Simulation summary

ScRuNiIn [F-43m] by DFT-PBEsol -> c44 81.44 GPa, isotropic Poisson ratio (VRH) 0.319, longitudinal sound velocity vl (polycrystalline) 5.285 km/s, vt (polycrystal) 2.727 km/s, Debye temperature from elastic constants 364.9 K
Ga3InTe3S [P3m1, #156], at p = 1 GPa by GLLB-SC -> theoretical E_gap 0.9 eV
ScAsS2 [P1] by DFT-PBEsol -> volume per atom 23 Å³/atom
SnInAg2Sb2 [R3m, #160] by PET-OMat-S (machine-learned potential) (remark: without LO-TO splitting) -> highest Γ-point phonon frequency 117 cm-1
HgZnCuBTe4 [I-4, #82] by DFT (LDA) -> ΔEf 0.0 eV/atom
YInO2 [R-3m, #166] by DFT (LDA) -> ΔEf -1.9 eV/atom
Mn2FeSi [P4/mmm], on the lattice of Mn2FeZn by DFT-HSE06 (remark: doubtful: it relaxed to a cell whose proportions differ from the given one's by over 8%) -> theoretical E_gap 0.0 eV
Tl2MoNaF6 [Fm-3m, #225] by PBEsol+SOC -> net spin moment 0.3 μB/atom
WLiRbO4 [I-4, #82] by DFT-HSE06 -> theoretical direct band gap 6.535 eV
ZnSc2GeN4 [I-4], on the lattice of ZnSc2SnN4 by DFT-r2SCAN (remark: without LO-TO splitting) -> highest Γ-point phonon frequency 630 cm-1
ZnPdHf4 [Cmmm, #65] by GAM -> theoretical E_gap 0.0 eV
Ti4CuAg [P4/mmm], on the lattice of Ti4AuAg by DFT-PBEsol -> lowest q = 0 optical phonon frequency ν_opt (minus sign if imaginary) 84.48 cm-1
GaTa2Ge [R3m, #160] by AM05 -> mean density of states in a window of roughly ±0.2 eV centred on EF 0.598 states/eV per atom, average Fermi velocity 5.088 10⁵ m/s
SnInTlZnP4 [I-4, #82] by MACE-MPA-0 (machine-learned potential) -> VRH shear modulus G 25.37 GPa, Young's modulus E in the Hill approximation 67.45 GPa, max. Γ phonon freq. (computed cell) 322.1 cm-1, E_mix (ref. ZnIn2SnP4 and ZnTl2SnP4, both I-42m) -3.957 meV atom⁻¹, isotropic Poisson ratio (VRH) 0.330, longitudinal sound velocity vl (polycrystalline) 4.397 km/s
CaSr3Se4 [Cmmm, #65] by PET-OMat-S+D3(BJ) (machine-learned potential) -> Debye temperature from elastic constants 279.6 K
Zn3Si [Pmmm] by r²SCAN-L -> mean density of states in a window of roughly ±0.2 eV centred on EF 0.296 states/eV per atom, average Fermi velocity 12.77 10⁵ m/s
Co4IrSc [F-43m, #216] by DFT-HSE06 -> ΔEf -0.3 eV/atom
Al3Pt4W [P4/mmm, #123] by PET-OMat-S (machine-learned potential) (remark: without LO-TO splitting) -> highest Γ-point phonon frequency 325 cm-1
aluminum niobate (AlNbO4) [Cmmm, #65] by DFT-PBEsol -> lowest q = 0 optical phonon frequency ν_opt (minus sign if imaginary) -50.16 cm-1, mean clamped-ion dielectric constant 5.164, zero-frequency electronic refractive index (directional average) 2.272
AuLuSrS3 [Cmcm, #63] by MACE-MPA-0 (machine-learned potential) -> VRH shear modulus G 24.98 GPa, Young's modulus E in the Hill approximation 65.07 GPa, isotropic Poisson ratio (VRH) 0.303, longitudinal sound velocity vl (polycrystalline) 3.575 km/s, vt (polycrystal) 1.902 km/s, Debye temperature from elastic constants 224.8 K
In2Au2Ba [I4/mmm, #139] by DFT-HSE06 -> ΔEf -0.6 eV/atom
In2CuAsSe2 [I-4m2, #119], (001)-plane biaxial strain: -1.5% by B1WC -> theoretical E_gap 0.4 eV
SrAuCuSi2 [I-4m2], +1.6% uniaxial strain along [001], other dimensions held by DFT-PBEsol (remark: without LO-TO splitting) -> highest Γ-point phonon frequency 350 cm-1
Ga4NP2Sb [Pmm2, #25] by PET-OMat-S (machine-learned potential) -> volume per atom 20 Å³/atom
BaCuGaSn2 [I4mm], on the lattice of BaPtGaSn2 by HISS -> theoretical E_gap 0.0 eV
GaZnBaSi2 [I-4m2, #119] by PET-MAD-S 1.6 (machine-learned potential) (remark: without LO-TO splitting) -> highest Γ-point phonon frequency 344 cm-1
PdAl2 [Fm-3m] by PET-MAD-S 1.6 (machine-learned potential) -> volume per atom 17 Å³/atom
AgInAs2 [P2/m, #10] by DFT-PBEsol (remark: doubtful) -> average Fermi velocity 7.215 10⁵ m/s
HfTiN2S [I4mm] by AM05 -> hole effective mass (harmonic mean over directions) 0.460 m_0, VRH shear modulus G 21.84 GPa, Young's modulus E in the Hill approximation 62.18 GPa, c11 175.4 GPa, c12 119.2 GPa
ferroelectric LiNbO3 [R3c], +1% biaxial strain in the (0001) plane, other dimensions held by DFT-r2SCAN -> theoretical direct band gap 4.041 eV [experiment: unstrained LiNbO3 (R3c): smallest direct gap 3.8 eV (single crystal, optical absorption)]
AgCNS [C2/c, #15], at p = 16 GPa by DFT-HSE06 -> theoretical E_gap 2.4 eV [experiment: AgCNS (C2/c): band gap 3.4 eV (powder, nanostructure, diffuse reflectance)]
NiHf6Ge2 [P-62m, #189], uniaxially strained by +0.5% along [0001] by DFT-PBEsol -> volume per atom 19 Å³/atom